First-principles data

According to HSE06, NiWO4 (P2/c) (at 4 GPa) has a largest spin moment on one atom of 1.719 μB. As measured, NiWO4 (P2/c) at ambient pressure has an ordered moment of 2.25 μB (single crystal, for Ni, single-crystal neutron diffraction).

At the PET-OMat-S (machine-learned potential) level, La9Mn2Sn3 (P-3m1) shows an elastic constant C44 of 18.62 GPa, a Poisson's ratio (Hill average) of 0.285, a longitudinal speed of sound in a polycrystal of 3.141 km/s, a transverse speed of sound in a polycrystal of 1.724 km/s and an elastic Debye temperature of 183.2 K.